Computed values

## MgFePt<sub>2</sub> in P4/mmm, no. 123, (001) biaxial strain, ε = -0.5%
rVV10 results
remark: without LO-TO splitting
highest Γ-point phonon frequency: 292 cm-1

## YScInN<sub>3</sub> in P3m1, no. 156, (0001) biaxial strain, ε = -3%
r²SCAN results
length of lattice vector a: 3.240 Å
lattice constant c: 8.147 Å
density: 6.519 g/cm^3
average nearest-neighbor distance ⟨d<sub>NN</sub>⟩: 2.288 Å
shortest center-to-vertex distance in the Sc coordination polyhedron: 2.240 Å
longest center-to-vertex distance in the Sc coordination polyhedron: 2.287 Å

## antiperovskite Sc<sub>3</sub>BPb
PBEsol results
V/N: 19.9 Å³ per atom
measured: volume 19.75 Å³/atom (diffraction)

## L12 PtCu<sub>3</sub>, +2% axial strain in the [110] direction
MEAM (force field) results
remark: without LO-TO splitting
highest Γ-point phonon frequency: 201 cm-1

## Mg<sub>2</sub>GaPN<sub>4</sub> in Pmn2<sub>1</sub>, no. 31, (001) biaxial strain, ε = -0.8%
HSE06 results
theoretical bandgap energy: 4.16 eV

## MgCdZn<sub>2</sub>O<sub>4</sub> in R3m, no. 160
r²SCAN+D3(BJ) results
hole effective mass (harmonic mean over directions): 0.735 m_0

## B<sub>2</sub>NP in Pmc2<sub>1</sub>, no. 26, (001) plane strained biaxially by +3.6%, remaining dimensions unchanged
WC results
theoretical lowest direct band-gap energy E<sub>dir</sub>: 0.857 eV

## Sc<sub>2</sub>Ga<sub>2</sub>AlAs<sub>5</sub> in I-4m2, no. 119
HISS results
theoretical lowest direct band-gap energy E<sub>dir</sub>: 1.871 eV
hole effective mass (harmonic mean over directions): 0.567 m_0

## K in Im-3m, +1% biaxial strain in the (001) plane
r²SCAN+rVV10 results
electronic density of states near the Fermi level (within about 0.2 eV): 0.702 states/eV per atom
⟨v<sub>F</sub>⟩: 8.910 10⁵ m/s
energy relative to the unstrained structure: 0.172 meV atom⁻¹
avg. in-plane stress (+ = tension): 0.037 GPa

## GaAl<sub>3</sub>BP<sub>5</sub> in R3m, no. 160
SevenNet-l3i5 (machine-learned potential) results
enthalpy of formation: -0.40 eV/atom

## PdAg in Fd-3m, no. 227
WC results
theoretical bandgap energy: 0.00 eV

## Cd4SbAsBr2 in I-4, on the lattice of Cd4SbAsI2
HSE06 results
theoretical lowest direct band-gap energy E<sub>dir</sub>: 1.301 eV

## MoGeO<sub>2</sub> in R-3m, no. 166
rMS-RPBEl results
⟨v<sub>F</sub>⟩: 6.306 10⁵ m/s

## Cs4Ag2TaNbSe8 in F222
N12 results
m<sub>e</sub>*: 2.59 m_0

## α-oxygen in C2/m, no. 12, at 1.5 gigapascals
HSE06+D3(BJ) results
theoretical bandgap energy: 4.33 eV

## InAl<sub>2</sub>N<sub>3</sub> in P-3m1, no. 164, at 9 gigapascals
PBEsol results
V/N: 9.3 Å³ per atom